How well do first-principles methods describe NbSe2 (P63/mmc)?

Volume: calculated: vdW-DF3-opt2 21.28 Å³/atom; DFT (r2SCAN) 25.59 Å³/atom; optB88-vdW 22.57 Å³/atom; PET-OMAD-S (machine-learned potential) 24.19 Å³/atom; r2SCAN+rVV10 22.13 Å³/atom; vdW-DF-cx 20.93 Å³/atom; PBE+D3(BJ) 20.59 Å³/atom; r2SCAN+D3(BJ)-ATM 22.57 Å³/atom; rev-vdW-DF2 24.27 Å³/atom; GFN1-xTB (tight binding) 17.51 Å³/atom; hybrid DFT (HSE06) 25.71 Å³/atom; DFT (LDA) 20.09 Å³/atom; r2SCAN+SOC 25.56 Å³/atom; DFT-PBEsol 20.85 Å³/atom | lab: 21.44 Å³/atom (diffraction)
Density: calculated: vdW-DF-cx 6.63 g/cm³; vdW-DF3-opt2 6.52 g/cm³; PBE+D3(BJ) 6.742 g/cm³; DFT (LDA) 6.91 g/cm³; DFT (r2SCAN) 5.426 g/cm³; DFT-PBEsol 6.66 g/cm³ | lab: 6.3 g/cm³ (2H); 6.28 g/cm³; 6480 kg/m³, or 6.48 g/cm³; 6.25 g/cm³
Plasma energy: calculated: PBE+D3(BJ) 3.245 eV; DFT (r2SCAN) 3.716 eV; r2SCAN, from the optical spectrum 3.2 eV; DFT-PBEsol 3.959 eV | lab: 2.71 eV (in the basal plane, from the integrated optical conductivity, on a single crystal); 1.21 eV (along c, conductivity sum rule to 8)
Bulk modulus: calculated: DFT-PBEsol 44 GPa | lab: 41 GPa
Lattice constant a: calculated: DFT (r2SCAN) 3.51 Å; PBE+D3(BJ) 3.423 Å | lab: 3.45 Å (2H); 3.44 Å (2H (C27)); 3.445 Å (2Ha-NbS2 type, 298 K)
Lattice constant c: calculated: PBE+D3(BJ) 12.17 Å; DFT (r2SCAN) 14.39 Å | lab: 12.562 Å (2H); 12.552 Å (2Ha-NbS2 type); 12.6 Å (2H)